{"compound": "tetragonal Cs2MgH4 (cesium magnesium hydride)", "space_group": "#139", "system": "+1.6% [100] uniaxial strain", "method": "AM05", "volume [Å³ per atom]": 20.1, "experimental value": "unstrained Cs2MgH4 (Pnma): volume = 23.59 Å³/atom (diffraction)"}
{"compound": "rhombohedral SrCdS2O8", "space_group": "#148", "method": "r2SCAN-L", "mean electron effective mass [electron masses]": 0.60}
{"compound": "orthorhombic InGa2Al2Sb5 (indium gallium aluminum antimonide)", "space_group": "#44", "method": "DFT (PBEsol)", "hole mass (harmonic mean over directions) [m_e]": 0.078, "shear modulus (Hill average) [GPa]": 27.79, "Young's modulus (Hill average) [GPa]": 70.45, "Poisson's ratio (Hill average)": 0.268, "Vickers hardness (empirical estimate) [GPa]": 4.196}
{"compound": "rhombohedral Ir4Sb4Se3S", "space_group": "#146", "method": "DFT (PBEsol)", "lowest optical phonon at the zone centre (negative if imaginary) [cm⁻¹]": 100.2}
{"compound": "cubic CuIn2 intermetallic", "space_group": "#225", "method": "SevenNet-0 (machine-learned potential)", "volume [Å³ per atom]": 22.1}
{"compound": "hexagonal ZrPdGe (zirconium palladium germanide)", "space_group": "#187", "method": "PET-OMat-S (machine-learned potential)", "shear modulus (Hill average) [GPa]": 65.45, "Young's modulus (Hill average) [GPa]": 170.0, "elastic constant C11 [GPa]": 263.2, "elastic constant C12 [GPa]": 117.1, "elastic constant C13 [GPa]": 91.96, "elastic constant C33 [GPa]": 173.4}
{"compound": "rhombohedral FrPtCl6 (francium platinum chloride)", "space_group": "#166", "method": "r2SCAN-L", "density of states within about 0.4 eV of the Fermi level [states/eV per atom]": 1.346}
{"compound": "hexagonal KTlSi (potassium thallium silicide)", "space_group": "#187", "method": "DFT (PBEsol)", "elastic constant C33 [GPa]": 31.52, "elastic constant C44 [GPa]": 7.99, "Poisson's ratio (Hill average)": 0.242, "longitudinal speed of sound in a polycrystal [km/s]": 3.142, "transverse speed of sound in a polycrystal [km/s]": 1.833, "elastic Debye temperature [K]": 191.5}
{"compound": "tetragonal CuBO2", "space_group": "#122", "method": "r2SCAN+D3(BJ)-ATM", "theoretical band gap [eV]": 1.16}
{"compound": "monoclinic Mg2BeHgZn2Te6", "space_group": "#5", "method": "MACE-MPA-0 (machine-learned potential)", "transverse speed of sound in a polycrystal [km/s]": 1.794, "elastic Debye temperature [K]": 190.1}
{"compound": "tetragonal Na2HgTe2 (sodium mercury telluride)", "space_group": "#139", "method": "r2SCAN+D3(BJ)", "volume [Å³ per atom]": 35.5}
{"compound": "orthorhombic KRbCrH5 (potassium rubidium chromium hydride)", "space_group": "#47", "method": "HSE06 hybrid DFT", "remark": "not the ground state", "volume [Å³ per atom]": 17.1}